First-principles data

With PBEsol, we obtain for a neutral Ga-site vacancy (site 1 of 6) in Ga₆P₃As₂Sb [Pmm2] (24-atom supercell, referenced to the pure elements) (remark: doubtful) a formation energy of 3.3 eV. With optB88-vdW, we obtain for a slab model of the (100) surface of Fe₁₀Si (approx. thickness 10 Å, Co instead of the outermost Fe) a work function of 4.1 eV. Calculations on a Ga₂Ag₃Au₈(110) slab [Cmmm] (d_slab = 20.9 Å) with PBEsol yield a density of states within about 0.2 eV of the Fermi level of 0.258 states/eV per atom. Calculations on beta-MoZnO₄ with HISS yield a computed widest gap near the Fermi level of 4.502 eV and a computed gap between filled and empty levels of 4.502 eV. In experiments on MoZnO4 (P2/c), the band gap is 3.22 eV (wolframite). Calculations on Au at the Pd position in InPd₂Ti [Fm-3m] (1 of 16 replaced) with PBEsol yield a density of states within about 0.4 eV of the Fermi level of 0.745 states/eV per atom. With TM, we obtain for SbVO4 [I41/a] a hole mass (harmonic mean over directions) of 0.811 m_e. Calculations on an Y₂PTe(11-20) slab [R-3m] (d_slab = 6.1 Å) with r²SCAN yield a work function of 3.2 eV. Calculations on Cs2NH5 [Cm] with LDA yield a formation energy of -0.4 eV per atom. Calculations on ZnMgCd₆S₈ [Pm] with PET-OMat-S (machine-learned potential) yield a bulk modulus of 55 GPa. Calculations on Mg₄SiGeO₈ [P3m1] with r2SCAN+D3(BJ) yield a volume of 11 Å³ per atom. Calculations on a CoAc₄Cl₅(100) slab [Immm] (d_slab = 6.0 Å) with r2SCAN+rVV10 yield a surface energy of 0.7 J/m². With r²SCAN, we obtain for L12 SnNi₃ [Pm-3m] a volume of 13 Å³ per atom. Experiment gives it a volume of 13.03 Å³/atom (diffraction). Calculations on a neutral Ba-site vacancy in OsLiBa₂O₆ [Fm-3m] (periodic cell with 40 atoms) with r²SCAN yield a density of states within about 0.4 eV of the Fermi level of 0.431 states/eV per atom. With PBEsol, we obtain for the (100) surface of FeCo4Ni8 [C2/m] (7.8 Å film) a work function of 4.6 eV. Calculations on Al₃Cu₂RhHf₃ [P31m] with r²SCAN yield a lattice constant a of 6.477 Å and a lattice constant c of 4.051 Å. With HSE06, we obtain for an In₃Te(110) slab [P4/mmm] (d_slab = 13.9 Å) a computed band gap of 0.0 eV. Calculations on an Ag₄Pt₇(100) slab [C2/m] (d_slab = 8.9 Å) with r2SCAN+SOC yield a work function of 4.7 eV. With r²SCAN, we obtain for an Au₄Ni(100) slab [I4/m] (d_slab = 9.5 Å) a mean distance to the nearest neighbour of 2.666 Å, a distance between the film's outermost nuclei of 8.812 Å and a shortest distance between two atoms of 2.594 Å. Calculations on Mn₃Cr₂V [P4/mmm] with HISS yield a density of states within about 0.4 eV of the Fermi level of 0.711 states/eV per atom. With PBEsol, we obtain for Cu at the Pd position in Pt₂PdSrO₆ [Cmmm] (1 of 4 replaced) (remark: doubtful: the moment doesn't fit the electron count, so bands are partly filled on this k-mesh) a density of states within about 0.4 eV of the Fermi level of 0.223 states/eV per atom, a spin polarisation near the Fermi level of -7.10 %, a net spin moment of the cell of 0.747 μB and a largest spin moment on one atom of 0.345 μB. Calculations on a 2D form of ZnPbSeTe [P3m1] (2L) with SOGGA (remark: doubtful) yield an ionization potential of 5.4 eV. Calculations on the (10-10) surface of Ca2Cu4SiGe [P-3m1] (3.5 Å film) with HSE06 (remark: doubtful: it includes the strain energy of another functional's geometry) yield a surface energy of 1.2 J/m². With SevenNet-l3i5 (machine-learned potential), we obtain for In at the Al position in Al₂Ag₅ [P-1] (1 of 8 replaced) a substitution energy of 0.2 eV. Calculations on Ag substituting for V in C15 TaV2 [Fd-3m] (1 in 16) with OFR2 (remark: doubtful: it includes the strain energy of another functional's geometry) yield a substitution energy of 0.6 eV. With r²SCAN, we obtain for Sr substituting for La (next to 3 As, 2 Bi and 1 Sb) in La4As2SbBi [P2/m] (1 in 16) a substitution energy of 1.1 eV. Calculations on WNb₂Si₆ [C222] with r²SCAN yield a bulk modulus of 200 GPa. Calculations on a slab model of the (110) surface of CuCo₂Ti₃ (approx. thickness 8 Å, Ir instead of the outermost Co) with HSE06 (remark: doubtful) yield a work function of 4.3 eV. Calculations on SnSiO₄ [I4₁md] with SevenNet-l3i5 (machine-learned potential) yield a volume of 10 Å³ per atom. Calculations on a MoWNb₂C₄(11-20) slab [P3m1] (d_slab = 4.4 Å) with r²SCAN yield a mean distance to the nearest neighbour of 2.083 Å, a distance between the film's outermost nuclei of 2.876 Å and a shortest distance between two atoms of 2.021 Å. With HSE06, we obtain for BaSr3O4 [Pm-3m] a computed widest gap near the Fermi level of 3.929 eV and a computed gap between filled and empty levels of 3.929 eV. Calculations on a sheet of CoCl3 [R-3] (1 layer) with HSE06 yield a computed band gap of 3.5 eV. Calculations on Te substituting for Ru in Ba3CaRu2O9 [P63/mmc] (1 in 4) with r²SCAN (remark: not the ground state) yield a lattice constant a of 5.934 Å, a lattice constant c of 14.70 Å, a mean distance from the doped site to its 6 nearest neighbours of 1.936 Å and a change in volume per atom of 3.443 %.